First-principles data

## Au (I4/mmm)
GGA-PBE results
computed band gap E_g: 0.0 eV
lab value: Au (Fm-3m): band gap 0 eV (a metal, no gap)

## WMoS2Te2 (P3m1)
HSE06@PBE results
computed band gap E_g: 0.9 eV

## Zn₂C₂Co₃Ni₃ (R-3m), superlattice with a 1 + 1 repeat
GGA-PBE results
computed band gap E_g: 0.0 eV

## BaAl₄ (I4/mmm)
GGA-PBE results
computed band gap E_g: 0.0 eV

## 2H-BaMnO₃ (P6₃/mmc)
r²SCAN results
remark: not the ground state
computed band gap E_g: 1.2 eV

## ordered Cs₀.₅Rb₀.₅Br (P4/mmm), superlattice with a 1 + 1 repeat
PBE0@PBE results
computed band gap E_g: 6.1 eV

## WS2, sheet, two layers, turned 180°, S over W
r²SCAN results
computed band gap E_g: 1.5 eV

## GaS, nanosheet
HSE03 results
computed band gap E_g: 3.1 eV